DFT results

| Compound | Symmetry | System | lab value | Functional | Remark | Mean atomic volume [Å³ per atom] |
|---|---|---|---|---|---|---|
| ordered ZnSe₀.₂₅Te₀.₇₅ | R3m | - | - | GGA-PBEsol | - | 26.5 |
| Zr₃Ag₃Hg₂ intermetallic | Pmm2 | at 4 GPa | - | GGA-PBEsol | - | 18.8 |
| La₃GaBr₃ (lanthanum gallium bromide) | Pm3̄m | - | volume 32.03 Å³/atom (diffraction) | GGA-PBE | - | 33.2 |
| GeSc₂Se₂Te₂ | I4̄m2 | - | - | PET-OMat-S (machine-learned potential) | - | 26.5 |
| CsYF4 | R-3m | - | - | GGA-PBEsol | - | 18.0 |
| ordered TaSe₁.₅Te₀.₅ | P3m1 | - | - | PBE+D3(BJ) | - | 22.0 |
| 1T-VTe2 | P-3m1 | - | VTe2 (C2/m): volume 24.47 Å³/atom (diffraction) | PBE+D3(BJ) | - | 23.5 |
| Co₂Pt₂PbGe (cobalt platinum lead germanide) | P6̄m2 | - | - | r²SCAN | doubtful | 16.0 |
| ordered W₀.₇₅Mo₀.₂₅S₀.₅Se₁.₅ | P3m1 | - | - | PET-OMat-S+D3(BJ) (machine-learned potential) | - | 19.3 |
| ordered Sn₁.₅Ge₂.₅C | Imm2 | -1.5% biaxial strain in the (001) plane | - | MACE-MPA-0 (machine-learned potential) | - | 21.1 |
| BiTaO₂Se₂ | P3m1 | - | - | PBE+D3(BJ) | - | 18.8 |
| ZrSi | P63/mmc | -1.6% biaxial strain in the (0001) plane | unstrained ZrSi (Cmcm): volume 17.49 Å³/atom (diffraction) | PET-OMat-S (machine-learned potential) | - | 20.4 |
| HfSn₃O₈ (hafnium tin oxide) | P2/m | - | - | GGA-PBEsol | - | 12.3 |
| Pd₂NiB₃ (palladium nickel boride) | Cmcm | - | - | CHGNet 0.3.0 (machine-learned potential) | - | 9.9 |
| Nb₂S₅ (niobium sulfide) | I4/mmm | at 2 GPa | - | CHGNet 0.3.0 (machine-learned potential) | - | 33.3 |
| TaNb2N3 | I4/mmm | - | - | PET-OMAD-S (machine-learned potential) | - | 10.5 |
| CrWN₂ (chromium tungsten nitride) | P3̄m1 | +1% uniaxial strain along [0001] | - | GGA-PBE | doubtful | 9.3 |
| HgZn₅S₄Se₂ | Cm | - | - | r²SCAN | - | 21.5 |
| TiNbO4 | Pca21 | - | - | GGA-PBE | - | 11.8 |
| ordered W₀.₆Mo₀.₄ | Fmmm | -2% biaxial strain in the (001) plane | - | EAM (force field) | - | 15.4 |
| La₂TiNiO₆ (lanthanum titanium nickel oxide) | Fm3̄m | - | - | r²SCAN | - | 11.9 |
| RbBr | F-43m | - | RbBr (Fm-3m): volume 40.65 Å³/atom (diffraction) | GGA-PBEsol | - | 55.9 |
| hexagonal K3Bi | P63/mmc | - | volume 45.17 Å³/atom (diffraction) | LDA | - | 40.6 |
| skutterudite LaOs₄Sb₁₂ | - | - | - | r²SCAN+SOC | - | 24.2 |
| ordered Ba₀.₅Ca₀.₅CuSi | Pmm2 | - | - | GGA-PBEsol | - | 22.2 |
| Ga2SiTe | P3m1 | -1% biaxial strain in the (0001) plane | - | PET-OMat-S+D3(BJ) (machine-learned potential) | - | 25.1 |
| CdZn5O6 | P31m | - | - | MACE-MPA-0 (machine-learned potential) | - | 13.1 |
| Hg₃SSeTe | P3m1 | - | - | GGA-PBE | - | 31.5 |
| Nb₂O₅ (niobium pentoxide) | Pmmn | - | Nb2O5 (C2/c): volume 11.91 Å³/atom (diffraction) | SevenNet-l3i5+D3(BJ) (machine-learned potential) | - | 14.5 |
| hcp Fe | P63/mmc | - | Fe (Im-3m): volume 11.78 Å³/atom (diffraction) | EAM (force field) | - | 11.7 |
| TaVO₅ (tantalum vanadium oxide) | Pmn2₁ | - | TaVO5 (Pnma): volume 16.19 Å³/atom (diffraction) | PET-MAD-S 1.6 (machine-learned potential) | - | 13.0 |
| InGa₂Sb₃ (indium gallium antimonide) | P3m1 | - | - | LDA | - | 29.8 |